Computed values

Formula; Symmetry; System; Theory; Remark; Computed band gap [eV]; experimental value
LaAlO3; P63/mmc; -; HSEsol; -; 4.81; LaAlO3 (amorphous): band gap 5.6 eV
MgP2SnS6; -; freestanding sheet, in-plane εxx = εyy = +0.8%; HSE06@PBE; -; 2.65; -
monoclinic Ga6AlInP8; Pm; uniaxially strained by -0.8% along [010]; HSE06@PBE; -; 2.11; -
AuInCr4S8; F-43m; spins alternating (001) planes; PBE+rVV10L; -; 0.58; -
cubic CaRh2O4; Fd-3m; -; HSE06@PBE; -; 2.89; -
monoclinic ditantalum pentoxide (Ta2O5); Cm; -; HSE06; -; 4.58; Ta2O5 (phase not stated): band gap 4.2 eV (300 K)
rhombohedral Mg2AsI; R3m; -1.5% isotropic strain within the (0001) plane; r2SCAN+D3(BJ); -; 1.31; -
trigonal In5YN6; P31m; -; LDA; -; 0.51; -
Hf2SnGeO8; Immm; -; r2SCAN; -; 2.69; -
HfSn3S8; P-3m1; on the lattice of HfSn3Se8; PBE+D3(BJ); -; 0.43; -
monoclinic ordered Cd0.75Zn0.25Te; Cm; -; PW91; -; 0.68; -
Ni3Si; Pm-3m; -; r2SCAN+rVV10; -; 0.00; band gap 0 eV (metallic, no gap)
tetragonal Pb4SnS5; I4/mmm; -; r2SCAN+rVV10; -; 0.17; Pb0.8Sn0.2S (alloy, Pnma): band gap 1.22 eV (295 K, diffuse reflectance)
trigonal Li3LaPBi; P3m1; -; GW (G0W0@PBE); -; 0.36; -
orthorhombic dibarium silicate; -; +0.75% isotropic strain within the (010) plane; PBE+D4; -; 4.95; -
orthorhombic SnGeSi4; Imm2; -0.75% isotropic strain within the (001) plane; HSE06@PBE; doubtful: the step to a band edge, which was taken from another method's bands, may not hold here; 0.90; -